{"compound": "MgGa₂SnN₄ (magnesium gallium tin nitride)", "space_group": "Pmm2", "method": "DFT-PBEsol", "bulk modulus [GPa]": 151}
{"compound": "ordered Sn₀.₅Ge₀.₅", "space_group": "P6₃/mmc", "method": "MS2", "density of states within about 0.2 eV of the Fermi level [states/eV per atom]": 0.531, "mean Fermi velocity [10⁵ m/s]": 9.866}
{"compound": "Ge₂Bi₂S₅", "space_group": "P-3m1", "system": "under biaxial strain of +1.2% in the (0001) plane", "method": "DFT (LDA)", "energy relative to the unstrained cell [meV/atom]": 2.084, "mean in-plane stress, positive in tension [GPa]": 1.336}
{"compound": "Co₅GaAs (cobalt gallium arsenide)", "space_group": "P4/mmm", "method": "DFT-PBEsol", "remark": "doubtful: it relaxed to a cell whose proportions differ from the given one's by over 8%", "volume [Å³/atom]": 11.9}
{"compound": "VIrCoGa", "space_group": "F-43m", "method": "DFT-HSE06", "remark": "doubtful: it includes the strain energy of another functional's geometry", "formation energy [eV/atom]": -0.69}
{"compound": "AgAlGeO4", "space_group": "I-4", "system": "+2.4% biaxial strain in the (001) plane, other dimensions held", "method": "DFT-HSE06", "calculated band gap [eV]": 2.44}
{"compound": "lutetium(III) fluoride (LuF₃)", "space_group": "Pm-3m", "method": "HSE06@PBE", "calculated smallest direct gap [eV]": 9.478}
{"compound": "CH₃Br", "space_group": "P2₁/c", "method": "HSE06+D3(BJ)", "mean electron effective mass [m_e]": 1.31}
{"compound": "ordered Zr₃Hg₀.₅Zn₀.₅", "space_group": "Pm-3", "method": "PET-OMat-S (machine-learned potential)", "shear modulus (Hill average) [GPa]": 55.01, "Young's modulus (Hill average) [GPa]": 139.1, "elastic constant C11 [GPa]": 222.9, "elastic constant C12 [GPa]": 36.00, "elastic constant C44 [GPa]": 38.01, "Poisson's ratio (Hill average)": 0.264}
{"compound": "SbN3", "space_group": "R3", "method": "DFT-HSE06", "calculated smallest direct gap [eV]": 1.717}
{"compound": "intermetallic TiAuZn₂", "space_group": "P4/mmm", "method": "DFT-PBEsol", "density of states within about 0.2 eV of the Fermi level [states/eV per atom]": 0.953, "mean Fermi velocity [10⁵ m/s]": 3.552}
{"compound": "ScSbIn₂O₆", "space_group": "R3", "method": "DFT-r2SCAN", "formation energy [eV/atom]": -2.14}
{"compound": "calcium nickel nitride (CaNiN)", "space_group": "P4₂/mmc", "method": "DFT-PBEsol", "bulk modulus [GPa]": 118}
{"compound": "TaPt₃Se₈ (tantalum platinum selenide)", "space_group": "C2/m", "system": "pressurized to 4 GPa", "method": "rVV10", "density of states within about 0.4 eV of the Fermi level [states/eV per atom]": 0.366}
{"compound": "Sc5HfCu4", "space_group": "P4/mmm", "method": "DFT-HSE06", "volume [Å³/atom]": 18.7}
{"compound": "Mg₂Cd₃ZnS₆ (magnesium cadmium zinc sulfide)", "space_group": "P2/m", "system": "under uniaxial strain of -2% in the [001] direction", "method": "PET-OMat-S (machine-learned potential)", "energy relative to the unstrained cell [meV/atom]": 2.163, "uniaxial stress, positive in tension [GPa]": -1.730}
{"compound": "molybdenum(IV) bromide (MoBr₄)", "space_group": "C2/m", "system": "under uniaxial strain of +0.8% in the [001] direction", "method": "rVV10", "net magnetic moment [μB/atom]": 0.20}
{"compound": "Sc₂FeZn₄Ge₂ (scandium iron zinc germanide)", "space_group": "I4/mmm", "method": "MACE-MPA-0 (machine-learned potential)", "bulk modulus [GPa]": 92}
{"compound": "NiAs-type baria", "system": "under biaxial strain of -2.4% in the (11-20) plane", "method": "r2SCAN+rVV10", "volume [Å³/atom]": 19.7}
{"compound": "ordered Zr₀.₈Ti₀.₂Mg", "space_group": "P4/mmm", "system": "(001)-plane biaxial strain: +2%, cell clamped out of plane", "method": "r2SCAN+rVV10", "density of states within about 0.2 eV of the Fermi level [states/eV per atom]": 0.643}
{"compound": "intermetallic PdCu₈", "space_group": "I4/mmm", "system": "+2.4% strain along the [001] axis, no transverse cell relaxation", "method": "GFN1-xTB (tight binding)", "energy relative to the unstrained cell [meV/atom]": 2.418, "uniaxial stress, positive in tension [GPa]": 2.259}
{"compound": "NiRh3Co4", "space_group": "P4mm", "method": "PBEsol+DMFT", "largest lasting moment of a d shell in the paramagnet [μB]": 0.921, "largest instantaneous moment of a d shell [μB]": 1.678, "mass enhancement of the quasiparticles": 2.213}
{"compound": "CS2", "space_group": "Cmce", "system": "+1.5% biaxial strain in the (010) plane", "method": "r2SCAN+D3(BJ)", "volume [Å³/atom]": 26.2}
{"compound": "MgHg₃SSe₃", "space_group": "P3m1", "method": "DFT-r2SCAN", "lowest optical phonon at the zone centre (negative if imaginary) [cm⁻¹]": 14.18}
{"compound": "intermetallic Co₅Ni₄", "space_group": "I4/mmm", "method": "SevenNet-l3i5 (machine-learned potential)", "formation energy [eV/atom]": -0.04}
{"compound": "intermetallic W₆PtAl", "space_group": "Pm-3", "method": "v2-sregTM", "remark": "doubtful", "density of states within about 0.2 eV of the Fermi level [states/eV per atom]": 0.368}
{"compound": "MgV₅O₁₂ (magnesium vanadium oxide)", "space_group": "C2", "system": "+2% strain along the [100] axis, no transverse cell relaxation", "method": "MACE-MPA-0 (machine-learned potential)", "energy relative to the unstrained cell [meV/atom]": 1.209, "uniaxial stress, positive in tension [GPa]": 1.355}
{"compound": "intermetallic Co₂MnGa", "space_group": "P4/mmm", "system": "input structure: variant 2 in space group P4/mmm", "method": "DFT-PBEsol", "Poisson's ratio (Hill average)": 0.302, "longitudinal speed of sound in a polycrystal [km/s]": 6.192, "transverse speed of sound in a polycrystal [km/s]": 3.296, "elastic Debye temperature [K]": 489.7, "experiment": "Co2MnGa (L21 full Heusler, Fm-3m): Debye temperature 360 K (single crystal, calorimetric, specific heat)"}
{"compound": "Tl₂SeCl₄Br₂", "space_group": "I4/mmm", "system": "under biaxial strain of +1.5% in the (001) plane", "method": "DFT-PBEsol", "volume [Å³/atom]": 27.5}
{"compound": "Ga₂AlAs₃ (gallium aluminum arsenide)", "space_group": "Cmc2₁", "system": "-1.5% strain along the [100] axis, no transverse cell relaxation", "method": "MACE-MPA-0+D3(BJ) (machine-learned potential)", "energy relative to the unstrained cell [meV/atom]": 2.074, "uniaxial stress, positive in tension [GPa]": -1.954}
{"compound": "intermetallic Fe₂Pt", "space_group": "P-3m1", "system": "pressurized to 10 GPa", "method": "PBEsol+DMFT", "largest lasting moment of a d shell in the paramagnet [μB]": 2.447, "largest instantaneous moment of a d shell [μB]": 2.691}
{"compound": "ScInSe₃ (scandium indium selenide)", "space_group": "R3m", "system": "lattice parameters set to YInSe₃ values", "method": "r2SCAN+D3(BJ)", "calculated band gap [eV]": 1.09}